Calculated properties

PHSF₂ (P2₁/c) by r2SCAN+rVV10 → gap slope with pressure -204 meV/GPa, theoretical gap slope with log volume 2.04 eV, theoretical least direct gap slope with log volume 2.02 eV, hydrostatic bulk modulus 10.0 GPa
BiMgSrH (P4/nmm) by r²SCAN → gap slope with pressure -68.7 meV/GPa, theoretical gap slope with log volume 2.34 eV, hydrostatic bulk modulus 34.1 GPa
HgNaCl₃ (Pnma) by r2SCAN+rVV10 → gap slope with pressure -140 meV/GPa, theoretical gap slope with log volume 2.45 eV, theoretical least direct gap slope with log volume 1.51 eV, hydrostatic bulk modulus 17.5 GPa
BaMg₂As₂O₈ (R-3) by r²SCAN → gap slope with pressure -2.8 meV/GPa, theoretical gap slope with log volume 0.15 eV, theoretical least direct gap slope with log volume 0.15 eV, hydrostatic bulk modulus 52.5 GPa
Ta₂CoO₆ (P321) by r2SCAN+U → gap slope with pressure -9.3 meV/GPa, theoretical gap slope with log volume 2.06 eV, theoretical least direct gap slope with log volume 2.28 eV, log moment slope with log volume 0.03, hydrostatic bulk modulus 223 GPa
La2AgAlS5 (Cmc21) by r²SCAN → gap slope with pressure -22.4 meV/GPa, theoretical gap slope with log volume 1.43 eV, theoretical least direct gap slope with log volume 1.16 eV, hydrostatic bulk modulus 64.1 GPa
C8H10BaN2O7 (C2/c) by r2SCAN+rVV10 → gap slope with pressure -53.2 meV/GPa, theoretical gap slope with log volume 1.70 eV, theoretical least direct gap slope with log volume 0.43 eV, hydrostatic bulk modulus 32.0 GPa
LiSrB9O15 (R3c) by r²SCAN → gap slope with pressure 66.2 meV/GPa, theoretical gap slope with log volume -2.76 eV, theoretical least direct gap slope with log volume -2.76 eV, hydrostatic bulk modulus 41.7 GPa
Bi4Te5S (Cm) by r2SCAN+rVV10 → gap slope with pressure -145 meV/GPa, theoretical gap slope with log volume 3.87 eV, theoretical least direct gap slope with log volume 3.87 eV, hydrostatic bulk modulus 26.6 GPa
Mg₂SiO₄ (Fddd) by r²SCAN → gap slope with pressure 37.0 meV/GPa, theoretical gap slope with log volume -4.83 eV, theoretical least direct gap slope with log volume -4.97 eV, hydrostatic bulk modulus 130 GPa [experiment: Mg2SiO4 (forsterite, Pnma): bulk modulus = 128.2 GPa (298 K, adiabatic, Voigt-Reuss-Hill average)]
VMnAsO₆ (P-31c) by r2SCAN+U → gap slope with pressure -47.8 meV/GPa, theoretical gap slope with log volume 5.92 eV, theoretical least direct gap slope with log volume 7.37 eV, log moment slope with log volume -0.14, hydrostatic bulk modulus 124 GPa
ilmenite-type LiTaO3 (R-3) by r²SCAN → gap slope with pressure -11.7 meV/GPa, theoretical gap slope with log volume 0.99 eV, theoretical least direct gap slope with log volume 0.73 eV, hydrostatic bulk modulus 84.6 GPa [experiment: LiTaO3 (R3c): bulk modulus = 125.9 GPa (single crystal, 298 K, constant E, Reuss value from measured single-crystal elastic constants)]
alpha-titanium phosphate (Ti(HPO₄)₂·H₂O) by r2SCAN+rVV10 → gap slope with pressure 0.6 meV/GPa, theoretical gap slope with log volume -0.02 eV, theoretical least direct gap slope with log volume -0.08 eV, hydrostatic bulk modulus 31.0 GPa
CdCu₂GeSeS₃ (Cm) by r²SCAN → gap slope with pressure 54.1 meV/GPa, theoretical gap slope with log volume -3.99 eV, theoretical least direct gap slope with log volume -3.99 eV, hydrostatic bulk modulus 73.6 GPa
CaB2C2 (I4/mcm) by r²SCAN → gap slope with pressure -13.0 meV/GPa, theoretical gap slope with log volume 1.45 eV, theoretical least direct gap slope with log volume -0.37 eV, hydrostatic bulk modulus 112 GPa
Sb₂O₃ (C2/m) by r2SCAN+rVV10 → gap slope with pressure -85.9 meV/GPa, theoretical gap slope with log volume 1.94 eV, theoretical least direct gap slope with log volume 1.39 eV, hydrostatic bulk modulus 22.5 GPa [experiment: Sb2O3 (orthorhombic beta (valentinite), Pccn): bulk modulus = 40 GPa (powder, 300 K, synchrotron XRD in diamond anvil cell)]
ZnCdTe₂ (P3m1) by r2SCAN+rVV10 → gap slope with pressure 65.8 meV/GPa, theoretical gap slope with log volume -3.01 eV, theoretical least direct gap slope with log volume -3.01 eV, hydrostatic bulk modulus 45.7 GPa
BaSr2F6 (I4/mmm) by r²SCAN → gap slope with pressure 49.4 meV/GPa, theoretical gap slope with log volume -3.41 eV, theoretical least direct gap slope with log volume -3.93 eV, hydrostatic bulk modulus 69.1 GPa
VSc₂O₅ (C2) by r2SCAN+U → gap slope with pressure -8.5 meV/GPa, theoretical gap slope with log volume 1.55 eV, theoretical least direct gap slope with log volume 1.81 eV, log moment slope with log volume 0.30, hydrostatic bulk modulus 183 GPa
Ba5P2O2 (Ima2) by r2SCAN+rVV10 → gap slope with pressure 30.7 meV/GPa, theoretical gap slope with log volume -1.37 eV, theoretical least direct gap slope with log volume -1.46 eV, hydrostatic bulk modulus 44.6 GPa
V₂Cu₂BaO₈ (I-42d) by r²SCAN → gap slope with pressure -40.0 meV/GPa, theoretical gap slope with log volume 2.61 eV, theoretical least direct gap slope with log volume 2.80 eV, log moment slope with log volume 0.14, hydrostatic bulk modulus 65.2 GPa
R-Nb₂O₅ by r²SCAN → gap slope with pressure -16.9 meV/GPa, theoretical gap slope with log volume 2.62 eV, theoretical least direct gap slope with log volume -1.11 eV, hydrostatic bulk modulus 155 GPa
Zn₂CdMgSe₄ (I-42m) by r2SCAN+rVV10 → gap slope with pressure 61.6 meV/GPa, theoretical gap slope with log volume -3.65 eV, theoretical least direct gap slope with log volume -3.65 eV, hydrostatic bulk modulus 59.3 GPa
EuK₄P₂S₈ (Ibam) by r2SCAN+rVV10 → gap slope with pressure -28.1 meV/GPa, theoretical gap slope with log volume 0.72 eV, theoretical least direct gap slope with log volume 0.71 eV, log moment slope with log volume 0.00, hydrostatic bulk modulus 25.7 GPa